## Ni₄GeSi₃ [Amm2], +0.75% biaxial strain parallel to (001)
r2SCAN results
lattice constant a: 3.231 Å
lattice constant b: 6.312 Å
lattice constant c: 9.335 Å
density: 6.831 g/cm³
mean distance to the nearest neighbour: 2.318 Å
shortest distance from Ni to its first shell of neighbours: 2.309 Å

## CdZn₃O₄ [P3m1]
SCAN results
hole mass (harmonic mean over directions): 0.401 m_e

## HgS [P63mc]
Stillinger-Weber (force field) results
volume: 25.1 Å³ per atom
lab value: HgS (F-43m): volume 25.05 Å³/atom (diffraction)

## Zr₂SSe₃, two-dimensional crystal
PBEsol results
ionization potential: 5.78 eV